Computed values

We ran the study of doping limits (r2SCAN, against HSE06's band edges) on cadmium diarsenide (I4₁22) and found that its p-type doping limit above the valence-band top is 0.03 eV and its n-type doping limit below the conduction-band bottom is -0.43 eV.

Measurements on Sr2BN2F (Pnma) find a volume of 16.40 Å³/atom (diffraction). When Sr₂BN₂F (Pnma) is calculated with r²SCAN, the volume is 17 Å³ per atom.

When Hf₃GeB₄ (P6̄m2) is calculated with r²SCAN, the volume is 12 Å³ per atom.

When AgPd₇O₁₂ (P2/m) is calculated with r2SCAN+U, the energy of formation is -0.6 eV per atom.

When a (0001)-oriented Li₃Sb(OH)₆Cl₂ surface (R3̄m) is calculated with r2SCAN+rVV10, the ionization potential is 6.1 eV.

When Ag₂InBSe₄ (I4̄) is calculated with r²SCAN, the net moment is 0.0 μB per atom.

When Ba₁₃B₆₆ (P4/mmm) is calculated with r2SCAN+rVV10, the mean surface energy of the equilibrium shape is 0.83 J/m², the share of the equilibrium shape on its main form of face is 75 %, the flatness of the equilibrium shape is 5.56, the elongation of the equilibrium shape is 1, the sphericity of the equilibrium shape is 0.58 and the formation energy of a 5 nm particle is -0.357 eV per atom.

We ran r²SCAN on W4C3O2 (R-3m) and found that its volume is 11 Å³ per atom.

We ran r²SCAN on USiSe (I4/mmm) and found that its bulk modulus is 85 GPa.

We ran r2SCAN+rVV10 on Pb6La2HfSn2Te13 (P-1) and found that its net moment is 0.0 μB per atom.

When Ag₂ZrO₄ (I4₁/a) is calculated with r²SCAN, the largest atomic moment is 0.36 μB, the magnetisation is 0.00 T and the lead of parallel spins over the best other order is -12 meV per magnetic atom.

We ran r2SCAN+U on Y18MgMo5O36 (P3) (remark: the magnetic order is undecided) and found that its largest atomic moment is 1.81 μB, its magnetisation is 0.03 T and its lead of parallel spins over the best other order is 0.0 meV per magnetic atom.

When hcp Hf (P63/mmc) is calculated with r²SCAN, the elongation of the equilibrium shape is 1.02, the flatness of the equilibrium shape is 1, the share of the equilibrium shape on its main form of face is 44 %, the mean surface energy of the equilibrium shape is 2.01 J/m², the formation energy of a 5 nm particle is 0.346 eV per atom and the sphericity of the equilibrium shape is 0.97.

When T′-La2PdO4 (I4/mmm) is calculated with HSE06, the net moment is 0.0 μB per atom.

When grossite (calcium dialuminate) is calculated with TASK, the calculated excess of the least direct gap over the band gap in TASK is 0.00 eV.

When K₂CaHgF₆ (R3) is calculated with HSE06, the calculated band gap is 5.2 eV.